First-principles data

According to r²SCANh, Mg15SnTa8N24 (P1) has a calculated band-gap energy of 2.16 eV.

At the hybrid DFT (HSE06) level, monazite-type LaAsO4 (P21/c) shows a calculated band-gap energy of 6.37 eV.

At the hybrid DFT (HSE06) level, Cd2UO5 (C2/c) shows a calculated band-gap energy of 3.91 eV.

According to hybrid DFT (HSE06), Mg8Al8O7N8S (P1) has a calculated band-gap energy of 4.29 eV.

According to hybrid DFT (HSE06), La4ZrN4 (R-3m) has a calculated band-gap energy of 0.00 eV.

Experiment gives LaGaO3 (Pnma) a band gap of 4.4 eV. According to hybrid DFT (HSE06), orthorhombic perovskite LaGaO3 has a calculated band-gap energy of 5.45 eV.

According to hybrid DFT (HSE06), Lu3AlO6 (R-3) has a calculated band-gap energy of 6.13 eV.

At the DFT (r2SCAN) level, Ca2Nb3O8 (C2/m) shows a calculated band-gap energy of 0.08 eV.

At the hybrid DFT (HSE06) level, YNbN2 (P63/mmc) shows a calculated band-gap energy of 0.27 eV.

At the hybrid DFT (HSE06) level, Bi3In5S12 (P-1) shows a calculated band-gap energy of 2.13 eV.

According to r²SCANh, BaHf4N6 (Cmcm) has a calculated band-gap energy of 1.33 eV.

According to HSE06+D3, Hg2In(BC4N4)3(CN)4 (P3m1) has a calculated band-gap energy of 6.09 eV.